First-principles data

## Nb(211) surface (Im-3m)
r2SCAN results
work function Φ: 3.81 eV
expt.: work function 4.45 eV ((211) face)

## KNa3S4 (Pmm2)
r2SCAN results
formation energy per atom: -1.01 eV per atom

## Sr2HgN (P-3m1)
r2SCAN+rVV10, for the best-conducting or the mean polarisation results
remark: above a zero of ε1 at 2.31 eV that is too damped to count
first plasmon energy E_p (best-conducting or mean polarisation): 10.32 eV

## MgIn₂Se₄ (P-1), gap: HSE06, wavelength: 1550, thickness: 500
r2SCAN with independent particles and HSE06's gap, at 1550 nm results
n at 1550 nm (for ħω < direct E_g): 2.51
refractive-index anisotropy Δn at 1550 nm (when below the direct energy gap): 0.069

## Na₂SnTeO₆ (R-3)
a calculation of effective masses (r2SCAN on HSE06's structure, without spin-orbit coupling) results
average hole effective mass: 3.05 m₀
electron density-of-states effective mass: 0.47 m₀
minimum directional electron effective mass: 0.38 m₀
effective electron mass m_n* in the direction of largest mass: 0.53 m₀
vertical energy gap from the conduction band edge to the next band up: 5.00 eV
hole density-of-states effective mass: 5.78 m₀

## Ti₂O₃ (P-4m2), wavelength: 633, thickness: 10
PBEsol results
smallest principal value of ħω_p: 1.38 eV
width of the transparency window above the lowest plasmon: 0.09 eV
reflectance (633 nm): 52 %
plasmonic quality factor −ε_1/ε_2 at 633 nm: 0.33
L* colour parameter: 74
a* (+ red, − green): -7

## GeS (P6₃mc)
r2SCAN results
electronic dielectric constant: 5.46
lowest Γ-point optical vibrational wavenumber: -13 cm^-1
maximum zone-center phonon frequency with LO-TO splitting: 391 cm^-1
expt.: GeS (Pnma): electronic permittivity 14.8 (along c)

## Li₃B₂C₄ (P-6m2)
r2SCAN results
volume per atom: 7.3 A^3/atom